First-principles data

r2SCAN+SOC gives TiTaSi4 in Amm2 (remark: doubtful: it includes the strain energy of another functional's geometry) a formation energy per atom of -0.40 eV per atom.
PW91 predicts that TiRu2Cu in P4/mmm (remark: doubtful: it includes the strain energy of another functional's geometry) has a formation energy per atom of -0.12 eV per atom.
PBE predicts that a sheet of Sn2SeSTe2 has a formation energy per atom of -0.20 eV per atom.
LDA predicts that Ag2S in Cmcm, No. 63 (remark: doubtful: it includes the strain energy of another functional's geometry) has a formation energy per atom of 0.03 eV per atom. Experiment gives Ag2S (P21/c) a formation enthalpy of -32.6 kJ/mol, or -0.113 eV/atom.
WC predicts that Hf2ZrCN2 in Imm2, No. 44 (remark: doubtful: it includes the strain energy of another functional's geometry) has a formation energy per atom of -1.84 eV per atom.
MACE-MPA-0 (machine-learned potential) predicts that NaLaO2 in R-3m, No. 166 has a formation energy per atom of -2.78 eV per atom.
PET-MAD-S 1.6 (machine-learned potential) gives MgSc3Ag4 in Im-3m, No. 229 a formation energy per atom of -0.22 eV per atom.
PBE predicts that NiPtAl14 in Cmmm, No. 65 (remark: doubtful: it includes the strain energy of another functional's geometry) has a formation energy per atom of -0.19 eV per atom.
PBE+D3(BJ) gives 1T-TiSe2 a formation energy per atom of -1.12 eV per atom.
rVV10 gives ordered MoTe1.5S0.5 in Cm, No. 8 a formation energy per atom of -0.35 eV per atom.
PBE+D3(BJ) gives a sheet of ordered WS1.5Te0.5 in Pmn21, No. 31 (layer count 1) a formation energy per atom of -0.60 eV per atom.
PBE+D3(BJ) gives SiSe2 in Ibam a formation energy per atom of -0.39 eV per atom. Experiment gives it a formation enthalpy of -180 kJ/mol (298 K, thermochemical tables).
PBEsol predicts that Rh3AgCu4 in P3m1 has a formation energy per atom of 0.09 eV per atom.
SevenNet-0 (machine-learned potential) gives NbCoNiSi2 in I-4m2, No. 119 (remark: doubtful: it relaxed to a cell whose proportions differ from the given one's by over 8%) a formation energy per atom of -0.55 eV per atom.
PBE+D3(BJ) predicts that a sheet of ordered WSe1.5Te0.5 in P21/m, No. 11 (layer count 1) has a formation energy per atom of -0.31 eV per atom.
PBE predicts that LiO4Cl in Cmcm, No. 63 (remark: doubtful) has a formation energy per atom of -0.55 eV per atom. When LiO4Cl (Pnma) is measured, the formation enthalpy is -380.7 kJ/mol (298 K).
PBEsol gives Sc2MgS4 thiospinel a formation energy per atom of -1.82 eV per atom.
r2SCAN predicts that ScCoTe in F-43m (remark: doubtful: it includes the strain energy of another functional's geometry) has a formation energy per atom of -0.80 eV per atom.
PBEsol predicts that In3PAsSb in P3m1 has a formation energy per atom of -0.13 eV per atom.
SevenNet-l3i5 (machine-learned potential) predicts that ScGaIn2O6 in R3, No. 146 has a formation energy per atom of -2.09 eV per atom.
rev-vdW-DF2 gives a sheet of Pb2Sn2SeS5 a formation energy per atom of -0.39 eV per atom.
PBE gives Ti3Hf2C2N3 in R3m, No. 160 (remark: doubtful: it includes the strain energy of another functional's geometry) a formation energy per atom of -1.51 eV per atom.
MACE-MPA-0+D3(BJ) (machine-learned potential) predicts that SrTiO3 in P4/mbm, No. 127 has a formation energy per atom of -3.39 eV per atom. As measured, SrTiO3 (Pm-3m) has a formation enthalpy of -1672.4 kJ/mol (298 K).
PBEsol gives wurtzite GaP in P63mc, No. 186 (remark: doubtful: it includes the strain energy of another functional's geometry) a formation energy per atom of -0.37 eV per atom. In the lab, GaP (zincblende, F-43m) shows a formation enthalpy of -100.2 kJ/mol (298 K).